Calculated properties

Q: What does r²SCAN give for monoclinic Y2ScAlN4 in #8?
A: The volume is 13 Å³/atom.

Task: estimate the PBE result for monoclinic HfTiO4 in #7.
Answer: theoretical band gap 3.2 eV
In the lab, HfTiO4 (orthorhombic, Pbcn) shows an optical gap of 3.42 eV (film, annealed, indirect allowed transition, XPS Hf:Ti 0.38:0.62, optical absorption).

Q: What does PBE+D3(BJ) give for trigonal Sn2SSe3 in #156?
A: The shear modulus (Hill average) is 20.40 GPa, the Young's modulus (Hill average) is 51.10 GPa, the elastic constant C11 is 107.6 GPa, the elastic constant C12 is 29.54 GPa and the elastic constant C13 is 16.51 GPa.

Q: What does PBEsol give for trigonal Zr10AlIn6Sn in #162 (cell parameters taken from Zr10AlPb6Sn)?
A: The density of states within about 0.4 eV of the Fermi level is 0.987 states/eV per atom.

Task: estimate the PBEsol result for trigonal Sm2O3 in #164 (cell parameters taken from Nd2O3).
Answer: net moment 2.0 μB/atom

Q: What does HSE06 give for monoclinic ScSb3Se3Te3 in #8?
A: The theoretical band gap is 1.1 eV.

Q: What does HSE06@PBE give for tetragonal Ta2O5 in #139?
A: The theoretical smallest direct gap is 3.466 eV.
Experiment gives Ta2O5 (Amm2) a band gap of 4.0 eV (powder, diffuse reflectance).

Q: What does PBE give for PbGeTe2 in C2/m (on the lattice of SnGeTe2)?
A: The theoretical smallest direct gap is 0.458 eV.

Task: estimate the r²SCAN result for tetragonal CoZnTe2 in #115 ((001) plane strained biaxially by -1.5%).
Answer: net moment 0.0 μB/atom

Task: estimate the WC result for trigonal AgAuCuBi in #156.
Answer: density of states within about 0.2 eV of the Fermi level 0.412 states/eV per atom and mean Fermi velocity 7.646 10⁵ m/s

Task: estimate the MACE-MPA-0 (machine-learned potential) result for orthorhombic Cs2MnTe2 in #72.
Answer: volume 45 Å³/atom
Experiment gives it a volume of 43.20 Å³/atom (diffraction).

Q: What does MACE-MPA-0+D3(BJ) (machine-learned potential) give for Ca2TiPtO6 in C2/m (+1% biaxial strain in the (010) plane, other dimensions held)?
A: The energy relative to the unstrained cell is 2.931 meV/atom and the mean in-plane stress, positive in tension is 4.050 GPa.

Task: estimate the PBEsol result for trigonal Mg3HgS4 in #156 (cell parameters taken from Cd3HgS4).
Answer: mean electron mass 0.18 m_e

Q: What does PBE give for Sr2CrReO6 in Fm-3m (-1.5% biaxial strain in the (111) plane) (remark: doubtful)?
A: The lattice constant a is 7.826 Å, the density is 7.064 g/cm³, the mean distance to the nearest neighbour is 2.109 Å, the shortest distance from O to its first shell of neighbours is 1.949 Å, the longest distance from O to its first shell of neighbours is 1.964 Å and the strain normal to the (111) plane is 1.268 %.
Experiment gives unstrained Sr2CrReO6 (Fm-3m) a = 7.815 Å (powder, X-ray diffraction).

Q: What does PBEsol give for orthorhombic Al4PAs2Sb in #25 ((001) plane strained biaxially by +2%)?
A: The longest distance from P to its first shell of neighbours is 2.435 Å and the strain normal to the (001) plane is -2.121 %.

Q: What does r2SCAN+D3(BJ)-ATM give for Sr2TiSnO6 in Pmm2 (at 7.5 GPa) (remark: doubtful)?
A: The mean electron mass is 0.76 m_e.

Task: estimate the r2SCAN+rVV10 result for trigonal In2Ga3AlSb6 in #156.
Answer: volume 31 Å³/atom

Q: What does rigid-ion Morse (force field) give for tetragonal BaSrZr2O6 in #123 (applied [100]–[001] shear of +2.25%)?
A: The energy relative to the unstrained cell is 1.742 meV/atom and the shear stress is 1.705 GPa.

Task: estimate the PBEsol result for alpha-KHF2 in #140 (+1.5% strain applied along the [110] axis) (remark: doubtful; without LO-TO splitting).
Answer: top optical phonon 1648 cm-1
When unstrained KHF2 (I4/mcm) is measured, the highest zone-centre phonon is 1450 cm⁻¹ (infrared absorption between 90 and 293 K).

Q: What does PBEsol give for cubic ZrZn3 in #221 (cell parameters taken from TiZn3)?
A: The mean distance to the nearest neighbour is 2.729 Å and the mean distance from the Zr site to its 12 nearest neighbours is 2.729 Å.

Q: What does r²SCAN give for CaF2-type CoSi2 ((111) plane strained biaxially by -0.5%) (remark: without LO-TO splitting)?
A: The top optical phonon is 356 cm-1.

Q: What does PBE give for hexagonal Au3Cu3Sn2 in #187?
A: The volume is 18 Å³/atom.

Q: What does PBE give for monoclinic Zr2Ti2Si3Ge in #6?
A: The density of states within about 0.2 eV of the Fermi level is 0.363 states/eV per atom.

Q: What does vdW-DF-cx give for 1T-NbTe2 in P-3m1 (remark: doubtful)?
A: The mean Fermi velocity is 4.554 10⁵ m/s.